DFT results

Formula & Space group & Case & Theory & Remark & Result & experiment \\
\hline
HgPbSSe & P3m1, trigonal & - & DFT (LDA) & - & computed minimum direct band gap 0.713 eV & - \\
CoW$_5$Ti$_6$ & Immm, orthorhombic & - & DFT (r2SCAN) & - & density of states within about 0.4 eV of the Fermi energy 1.031 states/eV per atom & - \\
Ga$_3$Co$_2$Mn & P4/mmm, tetragonal & - & DFT (LDA) & - & density of states within about 0.2 eV of the Fermi energy 0.452 states/eV per atom; spin polarization near the Fermi level -16.26 %; largest atomic spin magnetic moment 2.932 Bohr magnetons & - \\
SnFe$_2$Zr & Fm-3m, cubic & - & PBEsol+DMFT & - & long-time d-shell moment in the paramagnet (maximum over sites) 0.251 Bohr magnetons; max. instantaneous d moment 1.717 Bohr magnetons; quasiparticle mass renormalization 1.629 & - \\
PdTa2O6 & P42/mnm & - & SevenNet-0 (machine-learned potential) & - & formation energy from the elements -2.24 eV/atom & - \\
chalcopyrite SnCdAs$_2$ & - & +1.5% (110) biaxial strain, out-of-plane dimension fixed & DFT (PBEsol) & - & total energy per atom referenced to zero strain 4.537 meV atom⁻¹; ⟨σ$_∥$⟩ (tension positive) 1.797 GPa & - \\
BiFe$_2$NaO$_6$ & R3, rhombohedral & ferromagnetic configuration & DFT (PBEsol) & - & total magnetic moment per atom 0.63 Bohr magnetons per atom & - \\
ZnBa$_2$O$_3$ & Immm, orthorhombic & - & GW (G0W0@HSE06) & - & computed minimum direct band gap 2.328 eV & - \\
Cd$_2$TlCsSb$_2$ & P-3m1, trigonal & - & DFT (r2SCAN) & doubtful: it relaxed to a cell whose proportions differ from the given one's by over 8% & atomic volume 35.9 Å³ per atom & - \\
Ni$_4$ZrMg & F-43m, cubic & - & EAM (force field) & - & B$_0$ 144 GPa & - \\
Cu$_3$In$_2$ & R-3m, rhombohedral & - & PET-OMat-S (machine-learned potential) & - & elastic stiffness constant C$_{44}$ 30.62 GPa; Voigt-Reuss-Hill Poisson ratio ν$_{VRH}$ 0.361; polycrystalline longitudinal elastic wave velocity v$_l$ 3.582 km/s; transverse elastic wave velocity in the polycrystal 1.669 km/s; Debye temperature (elastic) 216.1 K & - \\
TiN & P6$_3$/mmc, hexagonal & pressurized to 1.5 GPa & hybrid DFT (HSE06) & - & computed electronic band gap 0.00 eV & TiN (rock-salt (B1), Fm-3m) at ambient pressure: band gap = 0 eV (a metal, no gap) \\
Al$_5$Hf$_3$ & Pmmm, orthorhombic & - & OFR2 & doubtful: it includes the strain energy of another functional's geometry & formation energy from the elements -0.42 eV/atom & - \\
CrRbTeO$_6$ & P312, trigonal & pressurized to 5 GPa & WC & - & total magnetic moment per atom 0.11 Bohr magnetons per atom & - \\
In$_2$Ag$_3$ & C2/m, monoclinic & - & MACE-MPA-0 (machine-learned potential) & - & atomic volume 21.7 Å³ per atom & - \\
ZrSc$_2$Ba$_3$O$_9$ & P-3m1, trigonal & - & DFT (r2SCAN) & - & lattice parameter a 5.929 Å; unit-cell parameter c 7.275 Å; density ρ 5.527 g/cm³; average nearest-neighbor distance 2.263 Å & - \\
CrP$_2$Se$_6$ & R3, rhombohedral & +3% (0001) biaxial strain, out-of-plane dimension fixed & r²SCAN+rVV10 & - & average nearest-neighbor distance 2.243 Å; shortest P nearest-neighbour distance 2.181 Å; maximum first-shell P–neighbour separation r$_{max}$ 2.215 Å & - \\
Zr4HfTaMo2C8 & C2/m & -1% biaxial strain in the (001) plane & PBEsol+DMFT & - & long-time d-shell moment in the paramagnet (maximum over sites) 0.122 Bohr magnetons; max. instantaneous d moment 1.739 Bohr magnetons; quasiparticle mass renormalization 1.060 & - \\
Ca4Mn4P4CN3 & I4mm & - & SevenNet-l3i5 (machine-learned potential) & - & Voigt–Reuss–Hill shear modulus 50.22 GPa; modulus of elasticity (Hill average) 128.0 GPa; elastic stiffness constant C$_{11}$ 167.5 GPa; elastic stiffness constant C$_{12}$ 37.95 GPa; elastic stiffness constant C$_{13}$ 60.42 GPa; elastic stiffness constant C$_{33}$ 207.7 GPa & - \\
Ga$_8$Te$_5$Se$_3$ & Pm, monoclinic & Pm configuration, 53% heteroatomic pairs & PET-OMat-S+D3(BJ) (machine-learned potential) & - & formation energy from the elements -0.39 eV/atom & - \\
FeTe$_5$ & Cmmm, orthorhombic & - & PBEsol+DMFT & - & computed electronic band gap 0.00 eV & - \\
Ta$_2$Ge$_3$ & C2/m, monoclinic & - & optB88-vdW & - & density of states within about 0.2 eV of the Fermi energy 0.300 states/eV per atom & - \\
Ag$_2$Pd$_5$Te & I4mm, tetragonal & - & HISS & - & computed electronic band gap 0.00 eV & - \\
MnTe & F-43m & +1.5% biaxial strain in the (111) plane & hybrid DFT (HSE06) & - & largest atomic spin magnetic moment 4.540 Bohr magnetons & unstrained MnTe (hexagonal NiAs type, P63/mmc): ordered moment = 4.8 μB (for Mn, neutron diffraction) \\